Computed values

## Ag3Sb (Pmm2)
LDA results
cell volume per atom: 18.4 A^3/atom
observed: volume 18.93 Å³/atom (diffraction)

## NiCoFe (I4mm), at 4 GPa
PBE results
cell volume per atom: 11.0 A^3/atom

## WScSiGe (Pmc2₁)
SevenNet-l3i5 (machine-learned potential) results
remark: doubtful: it relaxed to a cell whose proportions differ from the given one's by over 8%
cell volume per atom: 16.1 A^3/atom

## rock-salt VC (Fm-3m)
PBE results
cell volume per atom: 9.0 A^3/atom
observed: volume 9.14 Å³/atom (diffraction)

## Na3OCl (Pm-3m), +1% biaxial strain in the (001) plane
PBE results
cell volume per atom: 19.3 A^3/atom
observed: unstrained Na3OCl (Pm-3m): volume 18.18 Å³/atom (diffraction)

## L12 LaSn3 (Pm-3m)
PET-OMAD-S (machine-learned potential) results
cell volume per atom: 26.6 A^3/atom
observed: volume 27.34 Å³/atom (diffraction)

## SnCoCuAg (F4̄3m)
PBEsol results
cell volume per atom: 14.7 A^3/atom

## MoTe₄Br (P1̄)
r2SCAN+rVV10 results
cell volume per atom: 30.7 A^3/atom

## ordered Sc₀.₅Al₀.₅N (P3m1)
PBE results
cell volume per atom: 12.6 A^3/atom

## MgSnSeTe (P-6m2), at 1 GPa
r2SCAN+rVV10 results
cell volume per atom: 34.3 A^3/atom

## Al₃BiO₆ (R3)
BLYP results
cell volume per atom: 10.6 A^3/atom

## Sn₅SSe₅Te₄ (P3m1)
PBE+D3(BJ) results
cell volume per atom: 26.9 A^3/atom

## ordered Hf₀.₅Zr₀.₅S₂ (Cmmm), at 4 GPa
PBE results
cell volume per atom: 22.1 A^3/atom

## Bi₂In₂Ni₃ (C2/m), +4.5% biaxial strain in the (100) plane
r2SCAN results
cell volume per atom: 20.3 A^3/atom

## SnZnNa₂O₄ (P1̄)
PBEsol results
cell volume per atom: 11.5 A^3/atom

## Mn2CoPdNi4 (Pmmm)
PBEsol results
cell volume per atom: 11.3 A^3/atom